DFT results

At the r2SCAN+D4 level, InAlTe<sub>3</sub>(100) surface in P2<sub>1</sub>/c (12.4 Å film) shows a calculated direct gap E<sub>g</sub>,dir of 1.246 eV.

According to r2SCAN meta-GGA, the (010) surface of In5NP2As2 in Cm (8.2 Å film) has a calculated direct gap E<sub>g</sub>,dir of 1.145 eV.

According to vdW-DF-cx, BaZrP<sub>2</sub>(11-20) surface in R-3m (7.8 Å film) has a calculated direct gap E<sub>g</sub>,dir of 0.369 eV.

According to r2SCAN meta-GGA, AuAlS<sub>2</sub>(101) surface in P4<sub>2</sub>/m (8.3 Å film) has a calculated direct gap E<sub>g</sub>,dir of 2.781 eV.

According to r2SCAN+D3(BJ), a sheet of GaAlSe3 in Cmc21 (3 layers) has a calculated direct gap E<sub>g</sub>,dir of 2.443 eV.

According to LAK, HfZrPtSe6 in Cm has a calculated direct gap E<sub>g</sub>,dir of 1.105 eV.

At the HSE06 hybrid DFT level, Cu<sub>2</sub>SnS<sub>3</sub>(010) surface in Imm2 (22.8 Å film) (remark: doubtful) shows a calculated direct gap E<sub>g</sub>,dir of 0.649 eV.

According to HISS+SOC, Tl<sub>4</sub>ZrTe<sub>4</sub>(110) surface in C2/m (12.1 Å film) has a calculated direct gap E<sub>g</sub>,dir of 1.413 eV.

According to HISS, HfTi<sub>2</sub>SiC<sub>4</sub>(11-20) surface in P3m1 (8.4 Å film) has a calculated direct gap E<sub>g</sub>,dir of 1.744 eV.

At the r2SCAN+rVV10 level, MgHgS<sub>2</sub>(110) surface in Pmc2<sub>1</sub> (10.6 Å film) shows a calculated direct gap E<sub>g</sub>,dir of 2.020 eV.

According to DFT-LDA, InSb<sub>5</sub>Se<sub>4</sub>Te<sub>5</sub> in Cm has a calculated direct gap E<sub>g</sub>,dir of 0.451 eV.

According to HSE06 hybrid DFT, zinc-blende BeO(110) surface (8.1 Å film) has a calculated direct gap E<sub>g</sub>,dir of 7.350 eV. Experiment gives bulk BeO (wurtzite, P63mc) a band gap of 10.6 eV.

According to HSE06 hybrid DFT, tetragonal AgInSe<sub>2</sub> has a calculated direct gap E<sub>g</sub>,dir of 0.933 eV. Measurements on AgInSe2 (I-42d) find a band gap of 1.2 eV (powder, optical band gap).

According to HSE06 hybrid DFT, Mg<sub>3</sub>SSe<sub>2</sub>(010) surface in Cc (12.4 Å film) has a calculated direct gap E<sub>g</sub>,dir of 3.901 eV.

At the TM level, GaAl<sub>3</sub>P<sub>2</sub>Sb<sub>2</sub>(010) surface in Cm (8.2 Å film) shows a calculated direct gap E<sub>g</sub>,dir of 1.299 eV.

At the r2SCAN meta-GGA level, the (100) surface of Tl3In2I5 in C2/m (14.0 Å film) (remark: doubtful: the cells may differ in a second way, such as a distortion that only some of them made, so their differences needn't come from the stated change) shows a calculated direct gap E<sub>g</sub>,dir of 2.479 eV.

At the HISS level, BaS<sub>3</sub>(100) surface in Aea2 (6.8 Å film) shows a calculated direct gap E<sub>g</sub>,dir of 2.750 eV. Experimentally, BaS3 (P-421m) has an optical gap of 2.6 eV (give or take 0.1, at room temperature, from a Tauc plot of transmittance, on a polycrystalline film).

According to WC, MgHfO<sub>3</sub>(10-11) surface in R-3 (8.7 Å film) has a calculated direct gap E<sub>g</sub>,dir of 3.908 eV.

At the HSE06 hybrid DFT level, LaLuO3 in P63/mmc shows a calculated direct gap E<sub>g</sub>,dir of 4.843 eV. Experimentally, LaLuO3 (perovskite, Pnma) has an optical gap of 5.6 eV.

According to rVV10, a sheet of TiS<sub>2</sub>I<sub>2</sub> in P-1 (1 layer) has a calculated direct gap E<sub>g</sub>,dir of 0.834 eV.

At the HSE06 hybrid DFT level, Cd<sub>3</sub>ZnSTe<sub>3</sub>(11-20) surface in R3m (11.0 Å film) shows a calculated direct gap E<sub>g</sub>,dir of 2.081 eV.

According to HSE06+D3, InSiS<sub>3</sub> in C2/m (remark: doubtful: it relaxed to a cell whose proportions differ from the given one's by over 8%) has a calculated direct gap E<sub>g</sub>,dir of 2.161 eV and a directionally averaged hole effective mass (harmonic mean) of 1.133 m₀.

According to DFT-LDA, CuGaTe<sub>2</sub>(11-20) surface in P3m1 (4.2 Å film) has a calculated direct gap E<sub>g</sub>,dir of 1.818 eV. When bulk CuGaTe2 (chalcopyrite, I-42d) is measured, the band gap is 1.23 eV.

At the HSE06 hybrid DFT level, the (100) surface of Al5P2Sb3 in Imm2 (4.2 Å film) shows a calculated direct gap E<sub>g</sub>,dir of 2.368 eV.

At the DFT-LDA level, the (11-20) surface of In5N4P in R3m (7.2 Å film) shows a calculated direct gap E<sub>g</sub>,dir of 0.518 eV.

According to HSE06 hybrid DFT, Ti<sub>2</sub>Pd<sub>2</sub>AlSb in I-42d has a calculated direct gap E<sub>g</sub>,dir of 0.876 eV.

According to HSE06 hybrid DFT, CdHgS<sub>2</sub>(100) surface in Pna2<sub>1</sub> (14.3 Å film) has a calculated direct gap E<sub>g</sub>,dir of 1.674 eV.

According to HISS+SOC, Pb<sub>2</sub>SnSeTe<sub>2</sub>(11-20) surface in P3m1 (4.4 Å film) has a calculated direct gap E<sub>g</sub>,dir of 1.530 eV.

At the HSE06+D3(BJ) level, a sheet of PdGeSe<sub>4</sub> in P2/m (1 layer) shows a calculated direct gap E<sub>g</sub>,dir of 1.221 eV.

According to DFT-LDA, Al<sub>6</sub>PAs<sub>5</sub>(100) surface in C2 (6.0 Å film) has a calculated direct gap E<sub>g</sub>,dir of 0.425 eV.

At the HISS level, Ba<sub>2</sub>OHI(100) surface in C2/m (12.2 Å film) shows a calculated direct gap E<sub>g</sub>,dir of 4.414 eV.

At the HSE06 hybrid DFT level, the (010) surface of Ba2TiS3Se in Immm (9.8 Å film) shows a calculated direct gap E<sub>g</sub>,dir of 1.482 eV.